Computed values

Experimentally, ZnSe (F-43m) has a formation enthalpy of -163.18 kJ/mol, or -0.8456 eV/atom. Calculations on ZnSe (P63/mmc) with PBE+D3 yield a ΔHf of -0.41 eV per atom. Calculations on layered Li2MnO3 (C2/m) (+3% biaxial strain in the (001) plane, other dimensions held) with DFT (LDA) (remark: doubtful) yield a directionally averaged hole effective mass (harmonic mean) of 2.876 m₀. With PET-OMAD-S (machine-learned potential), we obtain for ScInN2 (I4_1/amd) a ΔHf of -0.91 eV per atom. Calculations on Ga2NP (P3m1) with DFT (LDA) yield a DOS within ~0.2 eV of EF of 0.083 states/eV per atom. Calculations on AlB7N8 (Cmm2) (-1.5% uniaxial strain along [100]) with PBE+D3(BJ) yield a volume of 9.3 Å^3/atom. Calculations on In3GaN4 (Pm) with r2SCAN+D4 yield a computed lowest direct band-gap energy E_dir of 0.377 eV. Calculations on Hf3Zr2CN4 (R3m) (on the lattice of Hf3Ti2CN4) with TPSS yield a computed band gap of 0.00 eV. With DFT-PBE, we obtain for Li2Co3NbO8 (R-3m) (-1% uniaxial strain along [1-100]) an elastic strain energy of 0.624 meV atom⁻¹ and a σ_uniaxial (tensile > 0) of -1.788 GPa. With MACE-MPA-0 (machine-learned potential), we obtain for Ti3Nb3C4 (P-3m1) a frequency of the lowest Γ-point optical mode (negative values denote imaginary frequencies) of -77.01 1/cm. Calculations on HfWCSi (R3m) (+2% uniaxial strain along [1-100]) with DFT-PBE yield a DOS within ~0.2 eV of EF of 0.333 states/eV per atom and a ⟨vF⟩ of 3.834 10⁵ m/s. With DFT-PBEsol, we obtain for Ir3NiSi4 (Pm) a ΔHf of -0.71 eV per atom. With DFT-PBE, we obtain for TaGe (F-43m) a DOS within ~0.2 eV of EF of 0.857 states/eV per atom and a ⟨vF⟩ of 3.647 10⁵ m/s. As measured, WS2 (P63/mmc) has a band gap of 1.3 eV (2H, indirect). Calculations on WS2 (P6_3/mmc) with GW (G0W0 from PBE) yield a computed band gap of 1.36 eV. Calculations on SrBaHf2O6 (Cmmm) (on the lattice of SrBaTi2O6) with DFT-PBE yield a frequency of the lowest Γ-point optical mode (negative values denote imaginary frequencies) of 39.16 1/cm, an average high-frequency dielectric constant of 4.538 and a mean long-wavelength refractive index of 2.130. As measured, Cs2LiYCl6 (Fm-3m) has a volume of 28.82 Å³/atom (diffraction). Calculations on elpasolite Cs2LiYCl6 (Fm-3m) with MACE-MPA-0 (machine-learned potential) yield a volume of 30.2 Å^3/atom. With DFT-PBEsol, we obtain for MgZnSe2 (P3m1) a unit-cell parameter a of 4.086 Å, a cell length c of 6.712 Å, a density of 4.238 g/cm^3, a mean nearest-neighbour (NN) spacing of 2.475 Å, a d_min(Mg–first shell) of 2.528 Å and a longest Mg bond length in the first coordination shell of 2.583 Å.